[DFT (PBEsol)] BiFeO3 (bismuth ferrite) in R3c, -1.5% biaxial strain in the (0001) plane (remark: not the ground state): density of states within about 0.2 eV of the Fermi level = 0.577 states/eV per atom, spin polarisation near the Fermi level = -63.34 %, largest spin moment on one atom = 2.516 μB, energy relative to the unstrained cell = 4.313 meV/atom, mean in-plane stress, positive in tension = -4.088 GPa [experimental value: unstrained BiFeO3 (R3c): ordered moment 3.75 μB (for Fe)]
[r2SCAN meta-GGA] TiTaRu2 in P4/mmm: density of states within about 0.2 eV of the Fermi level = 0.724 states/eV per atom, mean Fermi velocity = 3.130 10⁵ m/s
[RPBE] Al2B2N3Sb in P3m1, at 5 GPa: density of states within about 0.2 eV of the Fermi level = 0.181 states/eV per atom
[DFT (PBEsol)] Zr2HfCN2 in I4/mmm, on the lattice of Ti2HfCN2: density of states within about 0.2 eV of the Fermi level = 0.235 states/eV per atom, Drude plasma energy (mean over directions) = 7.535 eV, Drude plasma energy (in the basal plane) = 7.700 eV, Drude plasma energy (along c) = 7.194 eV, resistivity times mean free path, ρλ (mean over directions) = 8.692 10⁻¹⁶ Ω m², resistivity times mean free path, ρλ (in the basal plane) = 8.488 10⁻¹⁶ Ω m²
[DFT (PBEsol)] tetragonal zirconium trialuminide: density of states within about 0.2 eV of the Fermi level = 0.269 states/eV per atom
[DFT-LDA] SnP (tin monophosphide) in P-3m1: density of states within about 0.2 eV of the Fermi level = 0.220 states/eV per atom, mean Fermi velocity = 4.970 10⁵ m/s
[DFT (PBE)] Si4GeC3 in P-43m (remark: doubtful): density of states within about 0.2 eV of the Fermi level = 0.114 states/eV per atom
[WC] NiSc in Pm-3m, +3% biaxial strain in the (001) plane, other dimensions held (remark: doubtful: the k-mesh, or the interpolation on it, may be too coarse): density of states within about 0.2 eV of the Fermi level = 0.701 states/eV per atom
[LDA (VWN)] WP in Pnma, on the lattice of FeP: density of states within about 0.2 eV of the Fermi level = 0.316 states/eV per atom
[LDA (VWN)] AuSbSSe in R3m: density of states within about 0.2 eV of the Fermi level = 0.711 states/eV per atom, mean Fermi velocity = 4.142 10⁵ m/s
[revPBE] NiSe (nickel selenide), nanosheet: density of states within about 0.2 eV of the Fermi level = 1.267 states/eV per atom
[DFT (PBEsol)] Li3Al2Bi2 in C2/m: density of states within about 0.2 eV of the Fermi level = 0.221 states/eV per atom
[DFT-LDA] WReO6 in P4/mmm, +1% uniaxial strain along [001]: density of states within about 0.2 eV of the Fermi level = 0.169 states/eV per atom
[MS2] MnPd2Li in Fm-3m, on the lattice of MnPd2Sb: density of states within about 0.2 eV of the Fermi level = 0.249 states/eV per atom, spin polarisation near the Fermi level = -4.40 %, largest spin moment on one atom = 4.199 μB
[DFT (PBEsol)] ordered Ta1.5Nb1.5Pb in R32: density of states within about 0.2 eV of the Fermi level = 1.207 states/eV per atom
[DFT-LDA] PdFePtNi in Pmmm: density of states within about 0.2 eV of the Fermi level = 1.016 states/eV per atom, mean Fermi velocity = 2.770 10⁵ m/s, spin polarisation near the Fermi level = -56.29 %, largest spin moment on one atom = 2.960 μB
[DFT (PBEsol)] PtPdSi2 in Pmc21, +2% biaxial strain in the (001) plane: density of states within about 0.2 eV of the Fermi level = 0.256 states/eV per atom, energy relative to the unstrained cell = 10.60 meV/atom, mean in-plane stress, positive in tension = 5.665 GPa
[DFT (PBE)] ZrW3Si4 in Pmm2: density of states within about 0.2 eV of the Fermi level = 0.428 states/eV per atom
[DFT-LDA] δ-AuSn in P63/mmc: density of states within about 0.2 eV of the Fermi level = 0.312 states/eV per atom, mean Fermi velocity = 11.45 10⁵ m/s
[PBE+D3(BJ)] CuCl2 (copper(II) chloride) in R-3m: density of states within about 0.2 eV of the Fermi level = 1.115 states/eV per atom, mean Fermi velocity = 1.471 10⁵ m/s, spin polarisation near the Fermi level = -95.78 %, largest spin moment on one atom = 0.526 μB [experimental value: CuCl2 (monoclinic layered, C2/m): ordered moment 0.5 μB (for Cu, 2 K, neutron powder diffraction)]
[DFT (PBE)] Li2IrOsO6 in R-3: density of states within about 0.2 eV of the Fermi level = 0.438 states/eV per atom
[DFT (PBE)] Sr2TiTaO6 in P4/mmm: density of states within about 0.2 eV of the Fermi level = 0.205 states/eV per atom
[DFT (PBEsol)] ZrSnTe4, nanosheet, +0.8% biaxial strain in its plane (remark: doubtful): density of states within about 0.2 eV of the Fermi level = 0.327 states/eV per atom
[r2SCAN meta-GGA] HfNb4N5 in I4/mmm, +1.5% uniaxial strain along [001]: density of states within about 0.2 eV of the Fermi level = 0.343 states/eV per atom